Computed values

Cd3(BO3)2 (Pnnm) | r²SCAN | volume: 11.8 Å³/atom; vs observed: volume = 11.70 Å³/atom (290 K, diffraction)
HfSnO4 (Cmmm, No. 65), (0 1 0) surface plane | r2SCAN+rVV10 | ionisation energy by the slab's functional: 7.88 eV | electron affinity by the slab's functional: 4.81 eV